At the GGA-PBEsol level, the (010) surface of Ba2IrO3 (Immm) (thickness t = 6.0 Å) shows a surface formation energy of 1.21 J/m². According to r²SCAN, Ta9VMo6 (Cm) (closely spaced impurity pair) has a minimum V–V separation of 2.797 Å. According to optPBE-vdW, the (100) surface of PuOBr (plutonium oxybromide) (P4/nmm) (thickness t = 4.0 Å) (remark: doubtful) has a D(E) averaged from about 0.2 eV below to about 0.2 eV above EF of 1.514 states/eV per atom and a spin polarization ratio near the Fermi energy of 100 %. According to HSE, MgCd3Zn2S6 (Cm) has a mean separation ⟨d⟩ between sulfur and its 4 closest neighbors of 2.469 Å. According to r²SCAN, Hg incorporated on the Al sublattice (Hg(Al)) (next to 6 Al and 6 Co) in Co3CuAl3 (R3m) (x_Hg = 16.7%) (remark: doubtful) has a spin polarization ratio near the Fermi energy of -38.60 %. At the rVV10 level, a sheet of InGaSTe (R3m) (2 layers) shows a conduction-band effective mass of 0.14 m_0. According to PBEsol+SOC, the (110) surface of MgMnAu2 (Fm-3m) (thickness t = 4.5 Å) (remark: doubtful: it includes the strain energy of another functional's geometry) has a surface formation energy of 1.14 J/m². At the r²SCAN+rVV10+SOC level, the (100) surface of ordered PbSe0.5Te0.5 (Pmmn) (thickness t = 4.4 Å) (remark: doubtful: it includes the strain energy of another functional's geometry) shows a surface formation energy of 0.31 J/m². At the GGA-PBEsol level, the (010) surface of BaCo2Ga5 (Immm) (thickness t = 17.2 Å) shows a surface formation energy of 1.19 J/m². According to PET-OMat-S (machine-learned potential), Sr incorporated on the Ba sublattice (Sr(Ba)) in BaPd5 (P6/mmm) (1/6 substitution) has a substitutional energy of -0.21 eV. At the LDA level, NaMnCl3 (sodium manganese trichloride) (R-3) shows a volume of 21.3 A^3/atom. In the lab, it shows a volume of 23.36 Å³/atom (diffraction). According to r²SCAN, S substituting for Cl in a sheet of TeAsCl (1 in 12) (remark: doubtful: it includes the strain energy of another functional's geometry) has a substitutional energy of 1.74 eV.